Calculated properties

## WC-type molybdenum mononitride
LDA results
volume per atom: 9.8 A^3/atom
measured: MoN (P63mc): volume 10.01 Å³/atom (diffraction)

## Zn2AsI [R3m]
PBEsol results
remark: without LO-TO splitting
top zone-centre optical mode: 262 cm-1

## chalcopyrite LiInTe2 [I-42d]
SevenNet-l3i5 (machine-learned potential) results
remark: without LO-TO splitting
top zone-centre optical mode: 311 cm-1

## AlB5N5Sb [Cm]
r2SCAN+rVV10 results
calculated band-gap energy: 0.00 eV